Within r2SCAN, SrGaTaO5 (space group #15) (uniaxially strained by -1.5% along [010]) is found to have a volume of 13.6 Å³ per atom.

Within PBEsol, Ru3Cu4Co (space group #38) (constrained to the Ru3Rh4Co lattice) is found to have a magnetic moment of 0.36 μB per atom.

Cs2KVI6 (space group Fm-3m) was studied in PBEsol+DMFT, where its largest lasting moment of a d shell in the paramagnet equals 2.156 μB and its largest instantaneous moment of a d shell equals 2.410 μB.

Within PBE0-1/3, Rb2NiBr5 (space group I4mm) is found to have a largest spin moment on one atom of 1.332 μB.

Fe7Pt9 (space group #139) was studied in EAM (force field) (remark: not the ground state; doubtful: it relaxed to a cell whose proportions differ from the given one's by over 8%), where its shear modulus (Hill average) equals 62.26 GPa, its Young's modulus (Hill average) equals 171.2 GPa, its elastic constant C11 equals 280.5 GPa, its elastic constant C12 equals 204.4 GPa, its elastic constant C13 equals 205.1 GPa and its elastic constant C33 equals 264.0 GPa.

Within PBEsol, CuMn2NbO6 (space group #146) is found to have a formation energy of -1.78 eV per atom.

K2TiN2 (space group #164) (+2.4% biaxial strain parallel to (0001)) was studied in HSE06, where its computed band gap equals 0.00 eV.

Within r2SCAN+D3(BJ)-ATM, C3H5N9 (space group #2) (+1.5% biaxial strain parallel to (001)) is found to have an electron effective mass of 2.44 electron masses.

Within r2SCAN+D4, C5H12N2S (space group #14) is found to have a volume of 8.9 Å³ per atom. When C5H12N2S (P21/c) is measured, the volume is 9.82 Å³/atom (293 K, diffraction).

Within PBEsol, Mn7Cr (space group #139) is found to have a magnetic moment of 0.69 μB per atom.

Ca2ScAgS4 (space group #10) was studied in GLLB-SC, where its hole mass (harmonic mean over directions) equals 0.664 m_e.

Within MACE-MPA-0 (machine-learned potential), KLaIn2Cl6 (space group #146) is found to have a shear modulus (Hill average) of 2.44 GPa, a Young's modulus (Hill average) of 6.85 GPa, an elastic constant C11 of 19.37 GPa, an elastic constant C12 of 15.78 GPa, an elastic constant C13 of 8.40 GPa and an elastic constant C33 of 12.40 GPa.